DFT results

At the MACE-MPA-0 (machine-learned potential) level, monoclinic N2 O1 Si1 Zr1 in Cc shows an incompressibility of 121 GPa.
At the PET-OMat-S (machine-learned potential) level, orthorhombic Ga1 Sb1 Ti1 in Fdd2 shows an incompressibility of 90 GPa.
According to PET-MAD-S 1.6 (machine-learned potential), orthorhombic Al1 Ga2 Rh3 Th3 in Amm2 has an incompressibility of 111 GPa.
According to PET-MAD-S 1.6 (machine-learned potential), monoclinic Al3 Ga1 P4 in Pm has an incompressibility of 81 GPa.
At the PBEsol level, tetragonal Cd1 Ge2 Mg1 P4 in I-4 shows an incompressibility of 71 GPa.
According to SevenNet-l3i5 (machine-learned potential), rhombohedral Al1 In1 O3 in R3c has an incompressibility of 167 GPa.
At the PET-OMat-S (machine-learned potential) level, rhombohedral Ru4 Se3 Te5 in R3 shows an incompressibility of 121 GPa.
According to PET-OMAD-S (machine-learned potential), cubic Cd4 Se3 Te1 in P-43m has an incompressibility of 48 GPa.
At the PBEsol level, tetragonal Al2 As1 Sb1 in P-4m2 shows an incompressibility of 62 GPa.
According to PET-OMat-S (machine-learned potential), monoclinic B3 Fe4 in C2/c has an incompressibility of 233 GPa.
At the PET-OMat-S (machine-learned potential) level, trigonal Hf1 N2 Nb1 in P-3m1 shows an incompressibility of 287 GPa.
At the EAM (force field) level, orthorhombic Ag1 Cu3 Ni2 in Amm2 shows an incompressibility of 113 GPa.
According to PBE, TiCo in P4/mmm has an incompressibility of 166 GPa. In experiments on TiCo (Pm-3m), the bulk modulus is 154 GPa.
According to SevenNet-l3i5 (machine-learned potential), trigonal Cr1 Fe4 S8 Ti3 in P-3m1 (remark: doubtful: it relaxed to a cell whose proportions differ from the given one's by over 8%) has an incompressibility of 135 GPa.
At the PET-OMAD-S (machine-learned potential) level, cubic Br4 Ca4 Si1 in P-43m shows an incompressibility of 28 GPa.
At the PET-MAD-S 1.6 (machine-learned potential) level, orthorhombic Hf1 Si4 Ti1 in F222 shows an incompressibility of 134 GPa.
According to PBE+D3(BJ), cubic Ag3 Li4 Na1 S4 in P-43m has an incompressibility of 54 GPa.
According to PBE+D3(BJ)-ATM, orthorhombic As1 Ga2 In2 P3 in Cmm2 has an incompressibility of 70 GPa.
At the SevenNet-l3i5 (machine-learned potential) level, orthorhombic Mo4 Nb1 Ta2 in Fmm2 shows an incompressibility of 225 GPa.
At the SevenNet-l3i5+D3(BJ) (machine-learned potential) level, rhombohedral Al2 N1 P1 in R3m shows an incompressibility of 110 GPa.
At the r2SCAN level, tetragonal Br1 Cl1 Cu2 in P-4m2 shows an incompressibility of 53 GPa.
At the SevenNet-0 (machine-learned potential) level, monoclinic Mo1 O8 V3 in Cm shows an incompressibility of 117 GPa.
According to rigid-ion Morse (force field), SnSi2GeO8 in P2 (remark: doubtful: it relaxed to a cell whose proportions differ from the given one's by over 8%) has an incompressibility of 190 GPa.
At the MACE-MPA-0+D3(BJ) (machine-learned potential) level, trigonal Ga4 S1 Se1 Te2 in P3m1 shows an incompressibility of 33 GPa.
At the PET-OMat-S (machine-learned potential) level, orthorhombic Ge2 Pd1 Pt1 in Pmc21 shows an incompressibility of 132 GPa.
At the EAM (force field) level, rhombohedral Al3 Co3 Ti2 in R3m shows an incompressibility of 88 GPa.
According to GFN1-xTB (tight binding), rhombohedral Cd1 Ga4 Mg1 O8 in R3m has an incompressibility of 98 GPa.
According to LDA, orthorhombic Fe1 Ni2 Pt1 in Pmmm has an incompressibility of 248 GPa.
According to SevenNet-0 (machine-learned potential), trigonal C2 Hf1 Si1 in P3m1 has an incompressibility of 196 GPa.
According to r2SCAN, Pd3PtS4 in Fmmm has an incompressibility of 118 GPa.
At the SevenNet-l3i5 (machine-learned potential) level, tetragonal As4 Hf1 Mg2 Si1 in I-4 shows an incompressibility of 53 GPa.
According to PET-MAD-S 1.6 (machine-learned potential), SrCd3F8 in Pm-3m has an incompressibility of 101 GPa.